Crystal; Symmetry; System; Theory; Remark; Result; measured
Co (cobalt); Pm-3n, no. 223; -; PET-OMat-S (machine-learned potential); -; bulk modulus K 186 GPa; Co (P63/mmc): bulk modulus 185 GPa (compressibility)
VTi5C6; C2/m; -; r2SCAN; -; formation energy per atom -0.98 eV/atom; -
CuCo2Al3; I4/mmm, no. 139; sheared by +2.25% between the [100] and [001] axes; mBEEF; -; mean density of states in a window of roughly ±0.4 eV centred on E_F 0.467 states/eV per atom; -
ZrTiSi2; Pmm2, no. 25; under 6 GPa; r2SCAN; -; computed bandgap energy 0.00 eV; -
In3Ga5Se5S3; P3m1, no. 156; under 1 GPa; rev-vdW-DF2; -; hole effective mass (harmonic mean over directions) 0.195 mₑ; -
LuNi2 Laves phase; -; -; HSE06; -; volume 14.6 Å3/atom; volume 14.81 Å³/atom (diffraction)
Co4Pd5Ni; P2/m, no. 10; -; EAM (force field); -; bulk modulus K 185 GPa; -
Tl2H4AsPO8; C2, no. 5; -; MACE-MPA-0 (machine-learned potential); -; formation energy per atom -1.52 eV/atom; -
Ti2RuNi2Ga5; P4/mmm; -; PBEsol; -; computed bandgap energy 0.00 eV; -
RhGe2; Fm-3m, no. 225; -; HSE06; -; "mean density of states in a window of roughly ±0.2 eV centred on E_F 0.310 states/eV per atom; mean Fermi velocity ⟨v_F⟩ 9.522 10⁵ m/s"; -
C18Br6; Fdd2, no. 43; -; rVV10; -; minimum optical phonon frequency ω_min at the Γ point (imaginary modes negative) 14.07 1/cm; -
PtHgF6; R-3; -; PBEsol; -; formation energy per atom -1.39 eV/atom; -
WCu2Al; P4/mmm, no. 123; -; r2SCAN+SOC; -; mean density of states in a window of roughly ±0.2 eV centred on E_F 0.228 states/eV per atom; -
NbTaIr6; P-6m2, no. 187; -; LAK; -; mean density of states in a window of roughly ±0.2 eV centred on E_F 0.345 states/eV per atom; -
rhombohedral vanadium trioxide; -; -; r2SCAN-L; -; "mean density of states in a window of roughly ±0.2 eV centred on E_F 0.675 states/eV per atom; spin polarization ratio near the Fermi energy 99.91 %; maximum spin magnetic moment on a single atom 1.882 μ_B"; ordered moment 1.2 μB (for V)
1T-niobium diselenide; -; -; GFN1-xTB (tight binding); -; "mean density of states in a window of roughly ±0.2 eV centred on E_F 1.212 states/eV per atom; mean Fermi velocity ⟨v_F⟩ 2.055 10⁵ m/s"; -
GaInAl2N4; C2/m; +1.5% uniaxial strain along [001], other dimensions held; HSE06; -; computed bandgap energy 3.32 eV; -
CdI2-type silicon disulfide; P-3m1, no. 164; sheared by +4.5% between the [0001] and [11-20] axes; r2SCAN; doubtful; hole effective mass (harmonic mean over directions) 0.509 mₑ; -
Bi2Ta2O7; Fd-3m; on the lattice of Bi2Ir2O7; r2SCAN; -; mean density of states in a window of roughly ±0.4 eV centred on E_F 0.515 states/eV per atom; -
NbS2 (niobium disulphide); R3m, no. 160; -; r2SCAN+rVV10; -; mean density of states in a window of roughly ±0.2 eV centred on E_F 0.684 states/eV per atom; -
TaRhCoZn; F-43m, no. 216; under biaxial strain of +2.4% in the (110) plane; r2SCAN; -; total magnetic moment per atom 0.26 μB per atom; -
CrZn3; I4/mmm, no. 139; -; PBEsol; -; minimum optical phonon frequency ω_min at the Γ point (imaginary modes negative) 113.2 1/cm; -
La2PbI2; R-3m; -1% biaxial strain in the (001) plane; rev-vdW-DF2; -; computed E_g^dir 0.338 eV; -
Ag2Al2STe3; P1, no. 1; -; HSE06; -; "unit-cell parameter a 6.173 Å; lattice parameter b 6.290 Å; unit-cell parameter c 7.214 Å; ρ 5.044 g cm⁻³; mean nearest-neighbour (NN) spacing 2.491 Å"; -